Computed values

At the r2SCAN level, Cu12Co2Te13 [#1] shows a bulk modulus of 17 GPa.

At the r2SCAN+D4 level, TaMoTe4 [#31] shows a bulk modulus of 45 GPa.

According to r2SCAN+rVV10, arsenolite (As4O6) has a bulk modulus of 15 GPa. In the lab, it shows a bulk modulus of 10.78 GPa (high-pressure XRD).

According to r2SCAN+rVV10, PtTl [P6/mmm] has a bulk modulus of 122 GPa.

At the r2SCAN level, Zr3Al3C5 [#194] shows a bulk modulus of 206 GPa. Measurements on Zr3Al3C5 (P63/mmc) find a bulk modulus of 202 GPa (ceramic).

According to r2SCAN, Tl2MgB4O10 [#14] has a bulk modulus of 175 GPa.

According to r2SCAN+rVV10, Rb2CuVS4 [#70] has a bulk modulus of 25 GPa.

At the r2SCAN+rVV10 level, Sr8B7O2N11S4 [#5] shows a bulk modulus of 59 GPa.

At the r2SCAN level, tetragonal WO3 [#129] shows a bulk modulus of 165 GPa. In experiments on WO3 (P21/c), the bulk modulus is 27 GPa.

According to r2SCAN+rVV10, CaIn2TeSe6 [C2/m] has a bulk modulus of 35 GPa.

According to r2SCAN, Gd8AgGa7O24 [#2] has a bulk modulus of 183 GPa.

According to r2SCAN+rVV10, K16Cd8OTe15 [#31] has a bulk modulus of 19 GPa.